| Formula | Space group | System | Functional | Remark | Result | experiment |
|---|---|---|---|---|---|---|
| W | Fd-3m | +1.5% biaxial strain in the (001) plane | MN12-SX | - | density of electronic states g(E) within roughly 0.2 eV on either side of the Fermi level 0.853 states/eV per atom | - |
| Mg2CoZn3 | R-3m | - | r2SCAN | - | density of electronic states g(E) within roughly 0.2 eV on either side of the Fermi level 0.481 states/eV per atom | - |
| Fe3Ni | P2/m | -1% uniaxial strain along [100] | MEAM (force field) | - | atomic volume 11.6 Å3/atom | - |
| LaPdPtGe2 | I-4m2 | - | MACE-MPA-0 (machine-learned potential) | - | Hill shear modulus 31.15 GPa; Hill Young's modulus E_H 84.48 GPa; C11 147.1 GPa; C12 47.90 GPa; C13 91.23 GPa; C33 137.8 GPa | - |
| SbGaS2Se | Cmc21 | - | MACE-MPA-0+D3(BJ) (machine-learned potential) | - | atomic volume 25.2 Å3/atom | - |
| hexagonal ZnTe | P63mc | +1.5% biaxial strain in the (11-20) plane | HSEsol | - | computed electronic band gap 1.85 eV | ZnTe (P63mc): band gap 2.3 eV (nanostructure, micro-photoluminescence of single nanowires at room temperature) |
| FePd2PtNi4 | Pmmm | - | r²SCAN+rVV10 | - | total magnetic moment per atom 0.93 μB/atom | - |
| CaPt3Si2 | P6/mmm | - | BLYP | - | C33 240.7 GPa; C44 32.73 GPa; Poisson's ratio (Voigt–Reuss–Hill average) 0.409; longitudinal sound velocity v_l (polycrystalline) 3.878 km/s; aggregate shear-wave velocity V_S 1.519 km/s; Debye temperature from elastic constants 193.8 K | - |
| Tl2ZnF4 | I4/mmm | - | PBEsol | - | lowest ω_opt(Γ) (< 0 if imaginary) 32.95 cm^-1 | - |
| BeHgPbSe4 | I-4 | - | HSE06 | - | atomic volume 27.0 Å3/atom | - |
| Y4Al5Zn | Amm2 | +1% uniaxial strain along [100] | HSE06 | - | atomic volume 22.4 Å3/atom | - |
| AlHfTaO6 | P42nm | on the lattice of AlGeTaO6 | evGW@r²SCAN | - | computed direct gap E_g,dir 5.323 eV | - |
| K2RuCl6 | P-3m1 | - | HSE06 | - | maximum local spin moment 1.607 μ_B | - |
| Mo2ReSnS8 | Pmm2 | Pmm2 order with 0% unlike pairs | r²SCAN+D3(BJ) | - | atomic volume 19.0 Å3/atom | - |
| Cs2PtIClBr2 | Pm | - | HSE06 | - | computed electronic band gap 2.92 eV | - |
| SnPbCd2Br4I4 | P-1 | +0.75% biaxial strain in the (100) plane | rVV10 | - | computed electronic band gap 1.81 eV | - |
| Ta3Co4Ge4 | Immm | - | r2SCAN | - | ΔE_f -0.22 eV/atom | - |
| CsGdSeS | P2/m | - | PBEsol | - | atomic volume 30.3 Å3/atom | - |
| Ag2HgSbTe4 | I-42m | - | r2SCAN | - | atomic volume 34.7 Å3/atom | - |
| Ba3Lu2O6 | I4/mmm | - | MACE-MPA-0 (machine-learned potential) | - | Hill shear modulus 31.03 GPa; Hill Young's modulus E_H 83.10 GPa; C11 125.6 GPa; C12 105.5 GPa; C13 50.10 GPa; C33 123.7 GPa | - |
| Li2Ta2SeTe3 | P3m1 | at 2 GPa | PET-OMat-S+D3(BJ) (machine-learned potential) | - | atomic volume 19.8 Å3/atom | - |
| wolframite-type MnMoO4 | P2/c | - | AM05 | not the ground state | maximum local spin moment 4.281 μ_B | - |
| CO2 | Pnma | started as Pna21 | r²SCAN+D3(BJ) | - | ΔE_f -1.40 eV/atom | - |
| Mn6WFe | Amm2 | - | PBEsol | doubtful | total magnetic moment per atom 0.81 μB/atom | - |
| Fe10CoNi | P-1 | - | PBEsol | - | total magnetic moment per atom 2.23 μB/atom | - |
| BaAgSi6 | P4/mmm | on the lattice of BaAgGa6 | PBEsol | - | average nearest-neighbor distance ⟨d_NN⟩ 2.632 Å; average of the 5 shortest interatomic distances from the Si site 2.581 Å | - |
| ordered Hf0.25Zr0.75P | P-3m1 | +3.38% shear strain between [11-20] and [1-100] | N12 | - | computed electronic band gap 0.00 eV | - |
| CoGaGe | P4/nmm | +2.4% biaxial strain in the (001) plane, other dimensions held | LDA | - | density of electronic states g(E) within roughly 0.2 eV on either side of the Fermi level 0.647 states/eV per atom; strain energy per atom 14.68 meV per atom; average in-plane normal stress (+ tensile, − compressive) 6.614 GPa | - |
| C4Cl6 | C2/m | - | PET-MAD-S 1.6+D3(BJ) (machine-learned potential) | - | atomic volume 25.2 Å3/atom | - |
| AgBC4PN3 | R3m | +1.2% uniaxial strain along [11-20] | HSE06 | - | atomic volume 20.9 Å3/atom | - |
| LaFCl2 | R3m | at 8 GPa | HSE06+D3 | doubtful: two programs disagree under rev-vdW-DF2 | average electron effective mass 0.78 mₑ | - |
| Mg3Ru2In2 | R-3m | - | r2SCAN | - | C33 157.9 GPa; C44 44.36 GPa; Poisson's ratio (Voigt–Reuss–Hill average) 0.281; longitudinal sound velocity v_l (polycrystalline) 4.768 km/s; aggregate shear-wave velocity V_S 2.630 km/s; Debye temperature from elastic constants 332.9 K | - |